monoclinic InSe [C2/m]; DFT (LDA); incompressibility: 34 GPa [lab value: bulk modulus = 44 GPa (equation-of-state fit)]
Ti2Pb3C3Sn2 [P3m1]; DFT-PBEsol; near-Fermi-level density of states (DOS, window half-width ≈ 0.2 eV): 0.753 states/eV per atom; spin polarization near the Fermi level: 23.49 %; highest spin moment of any atom: 1.190 μB
Al3P2As [P3m1]; WC; wavenumber of the lowest-lying optical phonon at the Brillouin zone centre (negative if imaginary): 74.91 cm^-1
TiSiO4 [Cmmm], +1.5% biaxial strain in the (010) plane, other dimensions held; DFT-PBE; hole eff. mass (directional harmonic avg.): 1.901 m_0; E_strain: 9.265 meV/atom; mean biaxial stress (tension positive): 10.20 GPa
Ti3Ni3Al2 [Pm], +1% biaxial strain in the (001) plane; MEAM (force field); E_strain: 1.953 meV/atom; mean biaxial stress (tension positive): 2.248 GPa
SnGeSi2O8 [C2]; PET-MAD-S 1.6 (machine-learned potential); average volume per atom: 15.2 A^3/atom
NaLuS2 [R-3m], +3.6% shear strain between [1-100] and [11-20]; PBEsol+D3; hole eff. mass (directional harmonic avg.): 0.497 m_0; E_strain: 3.794 meV/atom; shear stress σs: 1.733 GPa
TiMoS4 [P-3m1]; DFT (LDA); theoretical energy band gap: 0.00 eV
zirconium(IV) oxide [P42/nmc], -0.5% uniaxial strain along [110]; DFT-r2SCAN; theoretical energy band gap: 4.59 eV [lab value: unstrained ZrO2 (tetragonal, P42/nmc): band gap = 5.8 eV]
B2 ScPt [Pm-3m]; DFT-r2SCAN; average volume per atom: 17.8 A^3/atom [lab value: volume = 17.48 Å³/atom (diffraction)]
SnPtS2Se2 [Pm], +2.4% uniaxial strain along [010]; PBE+D3(BJ); average volume per atom: 21.4 A^3/atom
VTaN2 [P-6m2]; revTPSS (remark: doubtful); near-Fermi-level density of states (DOS, window half-width ≈ 0.2 eV): 0.073 states/eV per atom
Ge2InSbTe5 [P3m1], +1.5% uniaxial strain along [1-100]; rVV10; unit-cell parameter a: 4.359 Å; unit cell dimension c: 17.47 Å; density ρ: 5.945 g/cm3; average nearest-neighbor distance: 2.965 Å; minimum distance from Sb to its nearest neighbors: 3.049 Å; maximum distance from Sb to its first-shell neighbors: 3.227 Å [lab value: unstrained Ge2InSbTe5 (trigonal, P-3m1): density = 6.4356 g/cm³ (X-ray density from lattice parameters)]
Ba3ZrHf2O9 [P-3m1]; DFT-r2SCAN; C33: 296.7 GPa; C44: 114.1 GPa
Ti2RuAl [P4/mmm]; DFT-PBE; near-Fermi-level density of states (DOS, window half-width ≈ 0.2 eV): 1.023 states/eV per atom; average electron speed at the Fermi level: 2.145 10⁵ m/s; direction-averaged Drude plasma frequency: 3.539 eV; in-plane Drude plasma frequency: 3.793 eV; Drude plasma energy ħω_p along the c axis: 2.967 eV; ⟨ρλ⟩ (orientational average): 11.08 10⁻¹⁶ Ω m²
Bi4AsTe4I [C2/m], +3% biaxial strain in the (100) plane, other dimensions held; PBE+D3(BJ); E_strain: 15.59 meV/atom; mean biaxial stress (tension positive): 2.366 GPa
HgMnSeTe [P3m1]; DFT-PBEsol (remark: not the ground state); ΔEf: -0.08 eV atom⁻¹
WMoTe4 [P-3m1]; HSE06@PBE; theoretical energy band gap: 1.12 eV
ZrPbSi2O8 [Pmmm], at 2.5 GPa; DFT-PBE; unit-cell parameter a: 3.008 Å; b-axis length: 6.550 Å; unit cell dimension c: 6.686 Å; density ρ: 6.084 g/cm3; average nearest-neighbor distance: 1.906 Å; minimum distance from Pb to its nearest neighbors: 2.043 Å
GaFeCs2S4 [C2], -1.5% biaxial strain in the (001) plane; DFT-r2SCAN; net spin moment: 0.00 μB/atom
rutile titanium(IV) oxide, +3% uniaxial strain along [110]; Buckingham (force field); average volume per atom: 10.3 A^3/atom [lab value: unstrained TiO2 (P42/mnm): volume = 10.41 Å³/atom (diffraction)]
Al2ScB2N5 [R3m]; DFT (LDA) (remark: doubtful: it includes the strain energy of another functional's geometry); ΔEf: -1.29 eV atom⁻¹
ZnMg2O3 [C2/m]; rigid-ion Morse (force field); ΔE vs. Immm order: -0.240 meV/atom
AuPd [R-3m], +2.25% biaxial strain in the (10-10) plane, other dimensions held; DFT-PBEsol; near-Fermi-level density of states (DOS, window half-width ≈ 0.2 eV): 0.667 states/eV per atom; average electron speed at the Fermi level: 5.067 10⁵ m/s; E_strain: 19.00 meV/atom; mean biaxial stress (tension positive): 8.086 GPa
InAuTe2 [P3m1]; DFT-r2SCAN; near-Fermi-level density of states (DOS, window half-width ≈ 0.2 eV): 0.199 states/eV per atom
HgZnSSe [R3m], -3.6% uniaxial strain along [0001]; DFT (LDA); E_strain: 6.745 meV/atom; uniaxial normal stress (compression negative): -2.512 GPa
Cu4Zr3Ge2 [P-62m], +2% uniaxial strain along [1-100], other dimensions held; DFT-PBEsol; average nearest-neighbor distance: 2.534 Å; minimum distance from Ge to its nearest neighbors: 2.484 Å; maximum distance from Ge to its first-shell neighbors: 2.790 Å
TmFeGe [Pmc21]; DFT-PBE; average volume per atom: 17.9 A^3/atom
ZrNb2N3 [Immm], +1.2% biaxial strain in the (100) plane; DFT-PBE; near-Fermi-level density of states (DOS, window half-width ≈ 0.2 eV): 0.389 states/eV per atom; E_strain: 5.314 meV/atom; mean biaxial stress (tension positive): 6.440 GPa
AlGa2P2As [P3m1], +2% uniaxial strain along [1-100], other dimensions held; GW (G0W0 from PBE); theoretical direct gap Eg,dir: 2.106 eV
GaIn2Sb3 [I-4m2]; PET-OMat-S (machine-learned potential); ΔEf: -0.11 eV atom⁻¹
KFeCl3 [Pnma], +1.5% biaxial strain in the (010) plane, other dimensions held; DFT-PBEsol; average nearest-neighbor distance: 2.562 Å; minimum distance from K to its nearest neighbors: 3.154 Å; maximum distance from K to its first-shell neighbors: 3.385 Å